Calculated properties

1. TaHfN (Pmn2₁), Pmn21 configuration, 42% heteroatomic pairs: GGA-PBEsol density of states within about 0.4 eV of the Fermi level 0.388 states/eV per atom, energy relative to the Pm order with 50% unlike pairs 4.737 meV/atom
2. ordered Sr₀.₅Ca₀.₅NbO₃ (P4/mmm): r²SCAN (remark: doubtful: it includes the strain energy of another functional's geometry) formation energy -3.09 eV/atom
3. PbSnAs2 (R3m): GGA-PBE volume 27.5 Å³/atom
4. Zr5Sn3 (P63/mcm): GGA-PBEsol (remark: doubtful: the average over energy may be far from the value at the Fermi level itself, and can even change the other way) density of states within about 0.4 eV of the Fermi level 0.636 states/eV per atom
5. Hf2TiCN2 (Imm2): GGA-PBE volume 11.3 Å³/atom
6. bcc Sn (Im-3m): TPSS calculated band gap 0.00 eV [experiment: Sn (α): band gap 0.0 eV (300 K, direct)]
7. CuAuO₂ (R3̄m): WC volume 14.0 Å³/atom
8. Al₃CuPt (P3m1): GGA-PBE (remark: without LO-TO splitting) highest zone-center phonon 361 cm-1
9. Bi₂Tl (P6/mmm): DFT-LDA density of states within about 0.2 eV of the Fermi level 0.507 states/eV per atom, mean Fermi velocity 10.12 10⁵ m/s
10. Na4FeO3 (Cc), -1% uniaxial strain along [001]: GGA-PBEsol largest spin moment on one atom 3.016 μB, energy relative to the unstrained cell 0.275 meV/atom, uniaxial stress, positive in tension -0.613 GPa
11. lithium indium oxide (R3̄m), uniaxial strain ∥ [0001]: -1.5%: HSE06@PBE calculated band gap 3.87 eV [experiment: LiInO2 (I41/amd): optical gap 4.0 eV (from a Tauc plot, at an unstated temperature, by diffuse reflectance, on a powder)]
12. FeNi (P4mm), -1.5% (001) biaxial strain: GGA-PBE density of states within about 0.2 eV of the Fermi level 0.746 states/eV per atom, spin polarisation near the Fermi level -39.67 %, largest spin moment on one atom 2.607 μB, energy relative to the unstrained cell 4.292 meV/atom, mean in-plane stress, positive in tension -3.802 GPa [experiment: unstrained Fe0.5Ni0.5 (alloy, Fm-3m): ordered moment 2.54 μB (single crystal, for Fe, 300 K, disordered, neutron scattering)]